Calculated properties

YCuS2 in P3m1 by r2SCAN → volume 20.2 A^3/atom; vs experiment: YCuS2 (Pnma): volume 21.06 Å³/atom (diffraction)